YbNiSn (Pnma): theory against experiment

Volume: calculated: r2SCAN 20.03 Å³/atom; r2SCAN+rVV10 19.71 Å³/atom | expt.: 19.56 Å³/atom (diffraction)
Net moment: calculated: r2SCAN+rVV10 0 μB/atom; r2SCAN 0 μB/atom | expt.: 0.283 μB (saturation moment per atom, TiNiSi type, ordered moment); 0.13 μB (saturation moment per atom, canted ferromagnetic moment)
Band gap: calculated: r2SCAN 0.00 eV; r2SCAN+rVV10 0.00 eV; HSE06 0.00 eV | expt.: 0 eV (a metal, no gap)